DFT results

| Compound | Symmetry | Case | Functional | Remark | Result | experiment |
|---|---|---|---|---|---|---|
| 21R-SiC | R3m | -0.75% uniaxial strain along [1-100] | DFT-PBEsol | - | average lateral strain 0.117 % | - |
| TiCrSb2 | P-3m1 | - | DFT-PBEsol | - | heat of formation -0.19 eV atom⁻¹ | - |
| monoclinic Cu-Zr compound CuZr | Cm | ε_biax = +2% in the (010) plane | EAM (force field) | doubtful: it relaxed to a cell whose proportions differ from the given one's by over 8% | mean atomic volume 18.6 Å3/atom | - |
| 2H-PbI2 | - | ε_biax = +1.5% in the (0001) plane | rev-vdW-DF2 | - | unit-cell edge length a 4.640 Å; c-axis lattice parameter 6.916 Å; volumetric mass density 5.937 g/cc; mean nearest-neighbour (NN) spacing 3.260 Å; shortest bond length from I to its first coordination sphere 3.260 Å; d_max from I to its first coordination shell 3.260 Å | unstrained PbI2 (2H, P-3m1): a = 4.557, c = 6.979 Å; unstrained PbI2 (hexagonal, P-3m1): density = 6160 kg/m³ (298 K) |
| monoclinic yttrium aluminum oxide YAlO3 | C2/m | - | MACE-MPA-0+D3(BJ) (machine-learned potential) | without LO-TO splitting | highest phonon wavenumber at q = 0 (without LO–TO splitting) 749 cm⁻¹ | - |
| hcp Cu | P63/mmc | - | revPBE | - | mean atomic volume 12.4 Å3/atom | Cu (Fm-3m): volume = 11.79 Å³/atom (293 K, diffraction) |
| Cr10BSi6 | P-31m | - | DFT-PBE | - | mean atomic volume 11.5 Å3/atom | - |
| ReSSe | R3m | on the lattice of WSSe | DFT-PBE | - | near-Fermi-level density of states (DOS, window half-width ≈ 0.2 eV) 0.916 states/eV per atom; average v_F 2.564 10⁵ m/s | - |
| hexagonal Al2ZnGeO6 | P-6m2 | at p = 1.5 GPa | r2SCAN+D3(BJ) | - | calculated band-gap energy 0.00 eV | - |
| rhombohedral lead bismuth telluride PbBi6Te10 | R-3m | -2.25% (0001) biaxial strain, out-of-plane dimension fixed | PBE+D3(BJ) | - | mean nearest-neighbour (NN) spacing 3.081 Å; shortest bond length from Te to its first coordination sphere 3.036 Å; d_max from Te to its first coordination shell 3.204 Å | - |
| Hf2ZrC3 | Fmmm | - | DFT-PBE | - | near-Fermi-level density of states (DOS, window half-width ≈ 0.4 eV) 0.141 states/eV per atom | - |
| Ni2Cu3Al3 | P4mm | - | DFT-r2SCAN | - | near-Fermi-level density of states (DOS, window half-width ≈ 0.2 eV) 0.379 states/eV per atom | - |
| chalcopyrite GaAgTe2 | - | - | DFT-PBEsol | - | mean nearest-neighbour (NN) spacing 2.667 Å; unit-cell edge length a 6.289 Å; c-axis lattice parameter 12.14 Å; average distance from the Te site to its 4 nearest neighbors 2.693 Å | a = 6.288, c = 11.949 Å (chalcopyrite) |
| trigonal praseodymium iridium cobalt phosphide PrIrCoP2 | P3221 | - | DFT-PBE | - | unit-cell edge length a 6.507 Å; c-axis lattice parameter 7.047 Å | - |
| YCI | - | 2D sheet, uniaxial strain of +1.5% parallel to the shortest primitive vector | PET-OMat-S (machine-learned potential) | - | energy relative to the unstrained structure 1.475 meV per atom; uniaxial membrane stress (negative in compression) 1.335 N/m | - |
| tetragonal Au-Cu compound AuCu2 | I4/mmm | uniaxial [110] strain of +0.5% | PET-MAD-S 1.6 (machine-learned potential) | - | mean atomic volume 13.5 Å3/atom | - |